DFT results

1. zirconium carbosulfide MAX phase [P6$_3$/mmc]: GGA-PBEsol a-axis length 3.386 angstrom, lattice parameter c 12.11 angstrom, mass density 6.258 g/cm^3, mean nearest-neighbour distance 2.395 angstrom, shortest interatomic distance d$_{min}$ 2.308 angstrom; vs experiment: a = 3.396, c = 12.11 Å (diffraction), density 6.2 g/cm³
2. TaNb$_3$AsP$_3$ [Cm]: r²SCAN a-axis length 11.99 angstrom, lattice parameter b 3.355 angstrom, lattice parameter c 6.755 angstrom
3. calcium sulphate [P6$_2$22]: GGA-PBEsol a-axis length 6.977 angstrom, lattice parameter c 6.259 angstrom; vs experiment: a = 6.99, c = 6.34 Å (γ (soluble anhydrite))
4. C11b Cr$_2$Al, substitutional silicon impurity at the aluminum site, 1 of 9 replaced: GGA-PBE a-axis length 2.953 angstrom, lattice parameter c 8.579 angstrom, average bond length at the dopant site (14 nearest neighbors) 2.707 angstrom, volumetric strain based on volume per atom -1.079 %
5. C15 ZrMn$_2$: GGA-PBEsol a-axis length 6.926 angstrom
6. VCrAs2 [Pmc21], P substituting for As (next to 2 As, 2 Cr and 4 V), 25% P: r²SCAN a-axis length 3.262 angstrom, lattice parameter b 6.126 angstrom, lattice parameter c 5.630 angstrom, average bond length at the dopant site (8 nearest neighbors) 2.526 angstrom, volumetric strain based on volume per atom -3.153 %
7. GeSi3O8 [Immm]: GGA-PBE a-axis length 5.497 angstrom, lattice parameter b 6.050 angstrom, lattice parameter c 6.104 angstrom, mass density 4.660 g/cm^3, mean nearest-neighbour distance 1.789 angstrom, shortest interatomic distance d$_{min}$ 1.772 angstrom
8. ordered GaAs$_{0.6}$Sb$_{0.4}$ [Cm]: GGA-PBEsol a-axis length 13.70 angstrom, lattice parameter b 4.139 angstrom, lattice parameter c 10.11 angstrom
9. BaCaF2Cl2 [P4mm], S substituting for F, 1 in 8: LDA a-axis length 4.221 angstrom, lattice parameter c 6.804 angstrom, average bond length at the dopant site (10 nearest neighbors) 3.017 angstrom, volumetric strain based on volume per atom 7.278 %
10. In$_2$NAs [P3m1], substitutional oxygen impurity at the nitrogen site, 1 of 9 replaced: GGA-PBEsol a-axis length 3.890 angstrom, lattice parameter c 6.536 angstrom, average bond length at the dopant site (4 nearest neighbors) 2.352 angstrom, volumetric strain based on volume per atom 0.901 %
11. intermetallic Ca$_2$Mg$_3$In [R$\bar{3}$m]: GGA-PBEsol a-axis length 6.050 angstrom, lattice parameter c 15.09 angstrom
12. TlBiS2 [R-3m], P substituting for S, under +1.5% of biaxial strain in the (0001) plane, 7.14% P: GGA-PBE a-axis length 4.219 angstrom, lattice parameter c 21.69 angstrom, average bond length at the dopant site (6 nearest neighbors) 2.975 angstrom, volumetric strain based on volume per atom -1.428 %